First-principles data

Fe7RhNi2 (P3m1) by PBEsol+SOC (remark: doubtful) -> magnetic moment 0.47 μB per atom
Sc8ZrN6 (R-3), 3 GPa by DFT (r2SCAN) -> density of electronic states g(E) within roughly 0.4 eV on either side of the Fermi level 0.352 states/eV per atom
L12 TaCo3 (Pm-3m), +2.25% shear strain between [001] and [110] by MS0 -> density of electronic states g(E) within roughly 0.2 eV on either side of the Fermi level 0.536 states/eV per atom, ⟨v_F⟩ 3.229 10⁵ m/s, strain energy 3.667 meV atom⁻¹, shear component of the stress tensor 4.508 GPa
ScAuIn5 (P4/mmm), [001] axis strained uniaxially by -2% by hybrid DFT (HSE06) -> computed energy band gap 0.00 eV
Pd3InSn2 (P-6m2) by DFT (r2SCAN) -> density ρ 9.061 g cm⁻³, mean nearest-neighbor separation 2.777 Å
Cd5OS4 (I-4m2) by r2SCANh -> computed minimum direct energy gap 1.724 eV
LiS (P63/mmc), +4.5% biaxial strain in the (0001) plane by hybrid DFT (HSE06) -> computed energy band gap 2.52 eV
Ba3CaS4 (Pmma) by SevenNet-l3i5 (machine-learned potential) -> max. Γ phonon freq. (computed cell) 235.7 cm-1, configurational energy (P4/mmm ordering taken as zero) -4.227 meV atom⁻¹
C14H14N4O4 (P-1), 2 GPa by GW (G0W0 from PBE) -> computed minimum direct energy gap 4.000 eV
BaSrCd4O6 (C2/m) by PET-OMat-S (machine-learned potential) -> mean atomic volume 15.5 Å^3/atom
LaCu2Ga (R-3m) by hybrid DFT (HSE06) -> computed energy band gap 0.00 eV
Sr3Nb2TiO9 (P-3m1) by DFT (r2SCAN) -> formation energy per atom -3.23 eV/atom
ZrAl3-type Pd3In (I4/mmm), ε_biax = -0.5% in the (110) plane by DFT (r2SCAN) -> mean atomic volume 16.0 Å^3/atom
Ag3HgSe2 (R32) by DFT (r2SCAN) -> computed energy band gap 0.00 eV
CaPdSi2Ge (I4mm), at the lattice parameters of CaPdGa2Ge by optB88-vdW -> density of electronic states g(E) within roughly 0.2 eV on either side of the Fermi level 0.231 states/eV per atom
HgS (R3m) by BEEF-vdW -> mean atomic volume 27.9 Å^3/atom [experimental value: HgS (F-43m): volume = 25.05 Å³/atom (diffraction)]